DFT results

* Li3N (space group P6/mmm), +2% biaxial strain in the (0001) plane: PBE+D3 calculated direct band gap 1.308 eV
* ordered PbSe0.5Te0.5 (space group R-3m, no. 166): AM05 calculated direct band gap 0.546 eV [observed: PbSe0.5Te0.5 (alloy, Fm-3m): band gap = 0.3 eV (300 K, optical gap)]
* GeSb2Se4, sheet: HSE06 calculated direct band gap 0.632 eV
* ordered Sc0.8Ga0.2N (space group R-3m, no. 166): PBEsol calculated direct band gap 1.257 eV
* Sn2GeSiO8 (space group P2/m, no. 10), (001) in-plane biaxial strain of -2%: PBE+D3(BJ) calculated direct band gap 1.753 eV
* alpha-quartz SiO2, (0001) in-plane biaxial strain of +1.6%: PBE calculated direct band gap 5.900 eV [observed: unstrained SiO2 (P42/mnm): optical gap = 8.75 eV (single crystal, 290 K, optical absorption threshold)]
* In2GaAlO6 (space group R3), +2.4% biaxial strain in the (0001) plane: HSE06@PBE calculated direct band gap 3.557 eV
* HfSeS (space group P-3m1, no. 164): PBE+D3(BJ) calculated direct band gap 0.971 eV
* LaYO3 (lanthanum yttrium oxide) (space group P3m1, no. 156), at a pressure of 20 GPa: LDA calculated direct band gap 4.255 eV
* AlBN2 (space group P-6m2, no. 187): rVV10 calculated direct band gap 2.932 eV
* ordered SnS0.75Se0.25, nanosheet, strained +2.25% along both in-plane axes: PBEsol calculated direct band gap 1.048 eV
* GaAlBP3 (space group P3m1): HSE06@PBE calculated direct band gap 1.918 eV
* ordered Sc0.5Ga0.5N (space group P3m1, no. 156): PBEsol calculated direct band gap 2.274 eV
* Cd3ZnSe2Te2 (space group P3m1): PBE (remark: doubtful: the gap is so narrow that the bands may be crossed or inverted) calculated direct band gap 0.042 eV
* GaAl2PAs2 (space group P3m1, no. 156), +2% biaxial (0001) strain at constant perpendicular cell length: PBE0@PBE calculated direct band gap 2.591 eV
* NbO2 (space group I41/a), -1.6% uniaxial strain along [001]: HSE06@PBE calculated direct band gap 1.435 eV
* ordered Cd0.5Zn0.5Te (space group P3m1, no. 156), +1.5% biaxial (0001) strain at constant perpendicular cell length: PBEsol+D3 calculated direct band gap 1.008 eV
* GeSiO4 (space group P21), -1.5% biaxial strain in the (001) plane: HSE06@PBE calculated direct band gap 6.109 eV
* Al3Sb2As (space group P3m1): GW (G0W0 from PBE) calculated direct band gap 1.127 eV
* LuGaO3 (space group P63/mmc), +1% biaxial strain in the (0001) plane, other dimensions held: PBEsol+D3(BJ) calculated direct band gap 2.631 eV
* InGaAlSb3 (space group Imm2): vdW-DF-cx (remark: doubtful: the gap is so narrow that the bands may be crossed or inverted) calculated direct band gap 0.122 eV
* HfSnS4 (space group P-4m2): LAK (remark: doubtful: the gap is so narrow that the bands may be crossed or inverted) calculated direct band gap 0.129 eV
* Al2AsSb (space group P-4m2), -2% uniaxial strain along [100]: HSE06 calculated direct band gap 1.288 eV
* Ba2TiSnO6 (barium titanium tin oxide) (space group P4/mmm, no. 123): revPBE calculated direct band gap 2.679 eV